Calculated properties

crystal	symmetry	case	method	result	experiment
zirconium(IV) sulfide	#14	-	HSE06	calculated bandgap energy 1.4 eV	ZrS2 (1T, P-3m1): band gap = 1.7 eV
Cd3Hg2S2Se3	#160	-	Stillinger-Weber (force field)	K0 57 GPa	-
TiO2-II	Pbcn	+1.6% uniaxial strain along [001]	MACE-MPA-0 (machine-learned potential)	strain energy Es 2.033 meV/atom; σ (uniaxial, tension positive) 3.862 GPa	-
lead(II) bromide	#166	-	rev-vdW-DF2	mean atomic volume 36 Å³ per atom	PbBr2 (Pnma): volume = 30.34 Å³/atom (diffraction)
In4AuNi7	#187	at 4 GPa	MACE-MPA-0 (machine-learned potential)	mean atomic volume 15 Å³ per atom	-
ZrTiO4	P21/m	-	HSE06	calculated bandgap energy 4.5 eV	ZrTiO4 (alloy, Pbcn): band gap = 3.65 eV (diffuse reflectance at room temperature)
LiInBr2	P4/mmm	-	PET-OMAD-S (machine-learned potential)	mean atomic volume 25 Å³ per atom	-
Li2TaNbO6	C2	+1% uniaxial strain along [010]	PBEsol	calculated minimum direct band gap 3.882 eV	-
CoPtOSe	#160	uniaxially strained by +2.25% along [1-100]	PBEsol	calculated bandgap energy 0.0 eV	-
PtVS2Se2	-	2D slab	PBE	mean NN distance 2.445 Å; distance between the outermost atomic planes 3.024 Å; lattice constant a 3.458 Å; b-axis length 6.169 Å; avg. NN distance at the Pt site (6 neighbors) 2.487 Å	-
15R-zinc sulphide	-	-3% (0001) biaxial strain, out-of-plane dimension fixed	PET-OMAD-S (machine-learned potential)	strain energy Es 21.21 meV/atom; mean biaxial stress (tension positive) -6.255 GPa	-
TaHgO3	#221	-	PBE	formation enthalpy -1.8 eV/atom	-